* Ga2AlP2Sb (I-4m2): DFT-PBEsol speed of sound (shear waves, polycrystal) 3.105 km/s, Debye temperature derived from elastic moduli 362.4 K
* Mo2AsP (P-6m2): DFT-PBEsol volume 14.9 Å³/atom
* hexagonal WC (P-6m2): PBE+SOC near-Fermi-level density of states (DOS, window half-width ≈ 0.2 eV) 0.151 states/eV per atom, ⟨vF⟩ 4.670 10⁵ m/s
* RuCuAl (I4mm), lattice parameters set to NiCuAl values: DFT (r2SCAN) calculated E_gap 0.00 eV
* TiLi2Al (Fm-3m): DFT-PBEsol formation enthalpy 0.09 eV per atom
* NaHg2 (Fd-3m): PET-OMAD-S (machine-learned potential) volume 25.1 Å³/atom [experiment: NaHg2 (P6/mmm): volume = 23.58 Å³/atom (diffraction)]
* SnS (P42/mmc): PET-OMAD-S (machine-learned potential) formation enthalpy -0.19 eV per atom [experiment: SnS (Pnma): formation enthalpy = -100 kJ/mol (298 K)]
* BeMgZnTe3 (P3m1): DFT-PBE me* 0.14 m₀